When unstrained Si (4-layer polytype, P63/mmc) is measured, the highest zone-centre phonon is 516 cm⁻¹ (powder, Raman at room temperature). When 2H-elemental silicon (uniaxial [11̄00] strain of +2.4%) is calculated with SCC-DFTB (tight binding) (remark: without LO-TO splitting), the highest Γ-point phonon frequency is 505 cm⁻¹.